Calculated properties

We ran DFT-HSE06 on a (11-20)-oriented rhombohedral ordered Ga0.5Al0.5N surface [R3m] (d_slab = 9.4 Å) and found that its computed electronic band gap is 3.28 eV.
When a (0001)-oriented rhombohedral Ga1 In1 O3 surface [R-3] (d_slab = 18.8 Å) is calculated with MACE-MPA-0+D3(BJ) (machine-learned potential), the surface energy per unit area is 1.55 J/m².
When BiSbSTe2 [Pm] is calculated with PET-OMat-S (machine-learned potential), the ΔHf is -0.19 eV/atom.
We ran r2SCAN+rVV10 on a (0001)-oriented β-Sn3N4 surface [P63/m] (d_slab = 8.6 Å) and found that its conduction band minimum below the vacuum level is 5.66 eV.
We ran r2SCAN+D3(BJ) on tetragonal ordered Mg0.5Cd0.5SiAs2 [I-4] (remark: doubtful: it includes the strain energy of another functional's geometry) and found that its energy of mixing ΔE_mix (reference states: CdSiAs2 and MgSiAs2, both in space group I-42d) is -1.644 meV per atom.
When a neutral Nb-on-Co antisite in TiNbCo4 [F-43m] (24-atom cell, from the pure elements) is calculated with PET-OMat-S (machine-learned potential), the formation enthalpy is 1.02 eV.
When tetragonal ordered ZnSe0.5Te0.5 [P-4m2] is calculated with SevenNet-l3i5 (machine-learned potential), the modulus of rigidity (Hill average) is 20.64 GPa, the polycrystalline Young's modulus (Hill) is 54.64 GPa, the elastic modulus C11 is 84.39 GPa, the elastic modulus C12 is 27.71 GPa, the elastic modulus C13 is 43.83 GPa and the elastic modulus C33 is 65.71 GPa.
We ran DFT-PBE on a (110)-oriented cubic Na2S surface (d_slab = 13.9 Å) and found that its mean distance to the closest neighbouring atom is 2.794 Å, its slab thickness between the outermost nuclei is 11.48 Å and its closest atom–atom distance is 2.760 Å.
We ran LDA+U on Ti3VO8 [Pm] and found that its maximum local spin moment is 0.739 Bohr magnetons.
We ran DFT-PBEsol on a (010)-oriented monoclinic ordered CdS0.25Se0.25Te0.5 surface [Cm] (d_slab = 6.6 Å) and found that its computed electronic band gap is 1.47 eV.
When Ga3Te2Se (alloy, C2/m) is measured, the band gap is 1.78 eV (nanostructure, room-temperature photoluminescence). We ran HSE06@PBE on a sheet of Ga3Te2Se [Cm] (1 layer) and found that its computed direct band gap is 2.216 eV.
We ran DFT-PBEsol on MgZnAl8Hf2N12 [Cm] and found that its reciprocal of the direction-averaged inverse hole effective mass is 1.432 mₑ.
We ran PBEsol+D3 on the (11-20) surface of LiAlS2 [P3m1] (11.3 Å film) and found that its computed direct band gap is 2.439 eV.
We ran r2SCAN+D3(BJ) on monoclinic Hf1 S1 Se1 [Cm] and found that its avg. interlayer spacing is 6.082 Å.
We ran DFT (LDA) on a substitutional vanadium impurity at the titanium site in rhombohedral ordered Zr0.5Ti0.5N [R-3m] (25% V substitution) and found that its DOS within ~0.4 eV of EF is 0.413 states/eV per atom and its maximum local spin moment is 0.000 Bohr magnetons.
When a (11-20)-oriented trigonal ordered Al0.5Ga0.5P surface [P3m1] (d_slab = 7.8 Å) is calculated with LAK (remark: doubtful: it includes the strain energy of another functional's geometry), the surface energy per unit area is 0.90 J/m².